Simulation summary

When Nb4Co3Ni3Ti2 in Pm is calculated with PBEsol, the electronic density of states near the Fermi level (within about 0.4 eV) is 1.251 states/eV per atom.

We ran r2SCAN on Y$_{5}$ScSb$_{6}$ in No. 12 (+1.5% biaxial strain in the (001) plane) and found that its electronic density of states near the Fermi level (within about 0.4 eV) is 0.129 states/eV per atom, its E$_{strain}$ is 4.135 meV atom⁻¹ and its average in-plane stress (tensile positive) is 1.522 GPa.

When Ti$_{3}$V$_{3}$MoCo in No. 69 is calculated with HSE06, the electronic density of states near the Fermi level (within about 0.4 eV) is 0.814 states/eV per atom.

When Al$_{4}$NP$_{2}$Sb in No. 6 (Pm order with 46% unlike pairs) is calculated with PBEsol, the electronic density of states near the Fermi level (within about 0.4 eV) is 0.170 states/eV per atom.

We ran LDA on Ti2Ru4Ni2Al3Si in I4mm (-1% biaxial strain in the (001) plane) and found that its electronic density of states near the Fermi level (within about 0.4 eV) is 0.402 states/eV per atom.

When Ti$_{2}$Nb$_{6}$C$_{4}$AsP$_{3}$ in No. 8 is calculated with r2SCAN, the electronic density of states near the Fermi level (within about 0.4 eV) is 0.288 states/eV per atom.

We ran LDA on VAu$_{4}$ in No. 12 and found that its electronic density of states near the Fermi level (within about 0.4 eV) is 0.814 states/eV per atom and its largest on-site spin moment is 1.774 μB. When VAu4 (I4/m) is measured, the ordered moment is 1 μB (for V, pulsed-field magnetization).

When Nb$_{3}$Ru$_{6}$AlAg$_{2}$ in No. 71 is calculated with TM (remark: doubtful: the average over energy may be far from the value at the Fermi level itself, and can even change the other way), the electronic density of states near the Fermi level (within about 0.4 eV) is 0.861 states/eV per atom.

We ran v2-sregTM on In$_{4}$SiS$_{3}$ in No. 65 and found that its electronic density of states near the Fermi level (within about 0.4 eV) is 0.297 states/eV per atom.

When Y$_{6}$N$_{5}$F in No. 12 (-1% biaxial strain in the (001) plane) is calculated with r2SCAN, the electronic density of states near the Fermi level (within about 0.4 eV) is 0.200 states/eV per atom, the E$_{strain}$ is 3.202 meV atom⁻¹ and the average in-plane stress (tensile positive) is -3.333 GPa.

When HfTi2Te6 in P-31m (P-31m order with 67% unlike pairs) is calculated with BEEF-vdW, the electronic density of states near the Fermi level (within about 0.4 eV) is 0.514 states/eV per atom.

When TiNbMoCu in No. 47 (+1.5% biaxial strain in the (001) plane, other dimensions held) is calculated with vdW-DF2, the electronic density of states near the Fermi level (within about 0.4 eV) is 0.991 states/eV per atom, the E$_{strain}$ is 6.512 meV atom⁻¹ and the average in-plane stress (tensile positive) is 4.252 GPa.

When WGe$_{2}$ in No. 62 is calculated with r²SCAN-L, the electronic density of states near the Fermi level (within about 0.4 eV) is 0.135 states/eV per atom.

We ran PBEsol+SOC on CrGaBr$_{2}$F in No. 123 (spins ferromagnetic) and found that its electronic density of states near the Fermi level (within about 0.4 eV) is 0.174 states/eV per atom, its largest on-site spin moment is 3.601 μB and its largest absolute orbital contribution to an atom's magnetic moment is 0.003 μB.

When Ta$_{3}$Nb$_{4}$Co$_{6}$ in No. 166 (+0.75% biaxial strain in the (0001) plane) is calculated with r2SCAN, the electronic density of states near the Fermi level (within about 0.4 eV) is 0.973 states/eV per atom, the E$_{strain}$ is 1.727 meV atom⁻¹ and the average in-plane stress (tensile positive) is 2.936 GPa.

We ran PBEsol on ordered Ni$_{3}$Si$_{0.5}$Ge$_{0.5}$ in No. 166 (+1.5% uniaxial strain along [0001]) and found that its electronic density of states near the Fermi level (within about 0.4 eV) is 0.664 states/eV per atom, its E$_{strain}$ is 2.265 meV atom⁻¹ and its uniaxial stress σ (positive in tension) is 4.783 GPa.

We ran HSE12s on Ni$_{5}$AuIn$_{9}$ in No. 157 and found that its electronic density of states near the Fermi level (within about 0.4 eV) is 0.228 states/eV per atom.

We ran r2SCAN on gamma-Au$_{9}$In$_{4}$ (+3% biaxial strain in the (001) plane, other dimensions held) and found that its electronic density of states near the Fermi level (within about 0.4 eV) is 0.247 states/eV per atom, its E$_{strain}$ is 22.04 meV atom⁻¹ and its average in-plane stress (tensile positive) is 5.361 GPa.

We ran HSE06 on Ir$_{2}$Tl$_{5}$ in No. 15 and found that its electronic density of states near the Fermi level (within about 0.4 eV) is 0.404 states/eV per atom.

We ran HSE06 on WMo$_{2}$TaO$_{8}$ in No. 10 (+1.12% shear strain between [100] and [001]) and found that its electronic density of states near the Fermi level (within about 0.4 eV) is 0.251 states/eV per atom.

When VCrMo2C2N2 in P-3m1 (on the lattice of TiCrMo2C2N2) is calculated with optPBE-vdW, the electronic density of states near the Fermi level (within about 0.4 eV) is 0.454 states/eV per atom.

We ran LDA on ScAuAl in No. 190 (+1.6% biaxial strain in the (10-10) plane) and found that its electronic density of states near the Fermi level (within about 0.4 eV) is 0.494 states/eV per atom.

We ran PBEsol on Ca$_{2}$FeO$_{3}$Cl in No. 129 (-1% biaxial strain in the (001) plane) and found that its electronic density of states near the Fermi level (within about 0.4 eV) is 0.406 states/eV per atom, its spin polarization around the Fermi energy is -65.18 %, its largest on-site spin moment is 3.225 μB, its E$_{strain}$ is 2.068 meV atom⁻¹ and its average in-plane stress (tensile positive) is -1.461 GPa. In the lab, unstrained Ca2FeO3Cl (P4/nmm) shows an ordered moment of 3.89 μB (for Fe, 4 K, neutron powder diffraction).

We ran r²SCAN+D3(BJ) on Sb$_{4}$S$_{3}$ in No. 166 (-1% biaxial strain in the (0001) plane) and found that its electronic density of states near the Fermi level (within about 0.4 eV) is 0.097 states/eV per atom, its E$_{strain}$ is 1.474 meV atom⁻¹ and its average in-plane stress (tensile positive) is -0.941 GPa.

When SnSi$_{5}$CGe$_{5}$ in No. 156 is calculated with HSE06, the electronic density of states near the Fermi level (within about 0.4 eV) is 0.063 states/eV per atom.

When tetragonal Ti2TaNbCu2Al10 in I4/mmm is calculated with r2SCAN, the electronic density of states near the Fermi level (within about 0.4 eV) is 0.618 states/eV per atom, the G$_{Hill}$ is 76.95 GPa, the aggregate Young's modulus Y (VRH) is 190.5 GPa, the elastic modulus C$_{11}$ is 301.7 GPa, the elastic modulus C$_{12}$ is 27.24 GPa and the elastic modulus C$_{13}$ is 60.04 GPa.

When FeCo2Pt5 in Amm2 is calculated with PBEsol, the electronic density of states near the Fermi level (within about 0.4 eV) is 1.083 states/eV per atom, the spin polarization around the Fermi energy is -42.90 %, the largest on-site spin moment is 3.090 μB and the configurational energy (Cmmm ordering taken as zero) is -12.89 meV atom⁻¹.

When V2Ru4ZnSi in P4/nmm (+4.5% biaxial strain in the (100) plane, other dimensions held) is calculated with PBEsol, the electronic density of states near the Fermi level (within about 0.4 eV) is 0.440 states/eV per atom, the E$_{strain}$ is 84.44 meV atom⁻¹ and the average in-plane stress (tensile positive) is 21.09 GPa.

When MnPd in No. 123 (+1.5% uniaxial strain along [001]) is calculated with PBEsol, the electronic density of states near the Fermi level (within about 0.4 eV) is 0.548 states/eV per atom, the largest on-site spin moment is 3.656 μB, the E$_{strain}$ is 1.200 meV atom⁻¹ and the uniaxial stress σ (positive in tension) is 1.881 GPa. Experiment gives unstrained MnPd (CuAuI type, P4/mmm) an ordered moment of 4.4 μB (for Mn, 298 K, neutron diffraction).

We ran LDA on Mo$_{6}$Al$_{7}$ in No. 166 (-1% uniaxial strain along [0001]) and found that its electronic density of states near the Fermi level (within about 0.4 eV) is 0.566 states/eV per atom.

When VHfTaS$_{6}$ in No. 148 (R-3 order with 100% unlike pairs) is calculated with r²SCAN+D3(BJ), the electronic density of states near the Fermi level (within about 0.4 eV) is 0.362 states/eV per atom, the spin polarization around the Fermi energy is 94.70 %, the largest on-site spin moment is 1.756 μB and the configurational energy (R3 ordering taken as zero) is 0.294 meV atom⁻¹.

We ran PBEsol on WTiO$_{4}$ in No. 109 (+1.6% biaxial strain in the (001) plane) (remark: doubtful: the average over energy may be far from the value at the Fermi level itself, and can even change the other way) and found that its electronic density of states near the Fermi level (within about 0.4 eV) is 0.497 states/eV per atom.